Calculated properties

O8P2SrTi [C2/c] / r²SCAN / formation energy -2.95 eV/atom
HgPdRa [P-62m] / PBEsol with the coupling to phonons / Sommerfeld coefficient γ 4.71 mJ/(mol K²)
K2TeSe2 [Imm2] / r²SCAN / density 3.80 g/cm³ / energy above competing phases -16 meV/atom / cohesive energy 2.76 eV/atom
Ag3ITe [Cc] / r²SCAN with spin-orbit coupling / share of the conduction edge's spins on one axis in r2SCAN 71 % / spin splitting at the conduction edge in r2SCAN 37 meV / share of the valence edge's spins on one axis in r2SCAN 100 % / spin splitting at the valence edge in r2SCAN 227 meV / Rashba coefficient of the conduction edge in r2SCAN 0.69 eV Å
Ta2BSe2 [R-3m] / r²SCAN+rVV10 / highest plasma frequency of any direction 4.75 eV / mean plasma frequency within the layers 4.75 eV
CrB-type YSi [Cmcm] / r²SCAN / volume 21.7 Å³/atom
M'-yttrium tantalate / r²SCAN / highest vibration at Γ, without the longitudinal shift 815 cm⁻¹ / strongest Raman line between 120 and 400 cm⁻¹ 281 cm⁻¹ / scattering efficiency of the strongest Raman line between 120 and 400 cm⁻¹ 101.0 10⁻⁹ per cm and steradian / scattering efficiency of all the Raman lines between 120 and 400 cm⁻¹, longitudinal ones aside 278.8 10⁻⁹ per cm and steradian / share of the strongest Raman line between 120 and 400 cm⁻¹ in the spectrum's area 14 %; vs lab value: highest zone-centre phonon 818 cm⁻¹ (M' (modified monoclinic), powder, Raman-active modes only, Raman spectroscopy)
magnesium antimonate [P-31m] / GGA-PBE / volume 12.2 Å³/atom; vs lab value: MgSb2O6 (P42/mnm): volume 10.97 Å³/atom (diffraction)
tolovkite (IrSSb), temperature: 300 / Boltzmann equation in PET-MAD, on a structure that the potential relaxed and DFT didn't / share of the lattice thermal conductivity that is tunnelling between modes at 300 K by the Boltzmann equation in a learned potential 0.0 % / share of the heat-carrying phonons' scattering that is by four-phonon collisions at 300 K by the Boltzmann equation in a learned potential 4 % / free path beyond which half of the heat is carried at 300 K by the Boltzmann equation in a learned potential 134.6 nm
K2LaO(AsO4) [Pna21] / r²SCAN / net magnetic moment 0.00 μB/atom
BRe2Ru [Cmc2_1] / r²SCAN / formation energy -0.20 eV/atom
BeTc2 [I4/mcm] / anisotropic Eliashberg theory in PBEsol / superconducting temperature by anisotropic Eliashberg theory 1.7 K